Computed values

Task: estimate the r2SCAN+rVV10 result for Ag₂HgS₃SiTe (Cm, monoclinic).
Answer: shear modulus G 15 GPa and elastic modulus 42 GPa

Q: What does DFT (r2SCAN) give for the (100) surface plane of Al₃FeSc₄ (Im-3m, cubic)?
A: The E_surf is 1.65 J/m².

Task: estimate the DD-RSH-CAM result for CaAl2O4 (C2).
Answer: calculated electronic band gap 8.30 eV

Q: What does r2SCAN+rVV10 give for Ag₂Br₄Cd (I-42m, tetragonal)?
A: The ΔEf is -0.62 eV/atom.

In the lab, CuSeO3 (Pnma) shows a saturation moment per atom of 0.14 μB (powder, magnetometry).
Task: estimate the DFT (r2SCAN) result for copper selenite (P-1, triclinic).
Answer: magnetic moment 0.00 μB/atom

Task: estimate the r2SCAN+DMFT at 600 K with a fixed double counting, paramagnetic result for Y2CoRu3 (R-3m).
Answer: band gap of the paramagnetic state from DMFT 0.0 eV, DFT+DMFT mass enhancement factor 1.34, γ_DMFT per f.u. 17.3 mJ/(mol K²), largest DMFT instantaneous on-site magnetic moment (z component) 1.51 μ_B and largest long-lived local moment along one axis in paramagnetic DMFT 0.36 μ_B

Task: estimate the r2SCAN+rVV10 result for Ga₂Se₂Te (I4₁md, tetragonal).
Answer: ΔE for loss of solid elemental Se 0.80 eV per Se atom

Q: What does r2SCAN+U give for Bi₂FeO₆ (P321, trigonal)?
A: The density ρ is 8.14 g/cc, the energy above the convex hull of competing phases is 42 meV/atom and the density of states at the Fermi level is 0.19 per eV per atom.

Q: What does r2SCAN+rVV10 give for MgSe₃Zn₂ (Cc, monoclinic)?
A: The shear modulus G is 24 GPa and the elastic modulus is 64 GPa.

Q: What does hybrid DFT (HSE06) give for C₃Ca₂MgO₉ (P31c, trigonal)?
A: The calculated Eg^dir is 7.16 eV.

Q: What does r2SCAN+U give for Hg₂MgSe₃ (Imm2, orthorhombic)?
A: The magnetic moment is 0.00 μB/atom.

Task: estimate the hybrid DFT (HSE06) result for Ag₂CaS₂ (P-3m1, trigonal).
Answer: calculated electronic band gap 1.85 eV

Q: What does r2SCAN+rVV10 give for ordered Mg₀.₅Cd₀.₅Te₀.₇₅Se₀.₂₅ (C2, monoclinic)?
A: The magnetic moment is 0.00 μB/atom.

Task: estimate the hybrid DFT (HSE06) result for ZnFeCrO4 (Imma).
Answer: calculated electronic band gap 2.69 eV

Task: estimate the DFT (r2SCAN) result for double perovskite Ba₂NbO₆Sc (Fm-3m, cubic).
Answer: bulk elastic modulus 160 GPa

Q: What does r2SCAN+DMFT at 600 K with a fixed double counting give for Co₅GeMn₆ (Pmmm, orthorhombic) (double counting: fixed, bands: r2scan, kelvin: 600)?
A: The smaller of the magnetic-ion shares of the valence and conduction band edge states in DMFT, taken as 0 when no gap exists or a wide band sets it is 0.00 % and the site-averaged persistent magnetic moment μ_Mn in DMFT is 2.92 μ_B.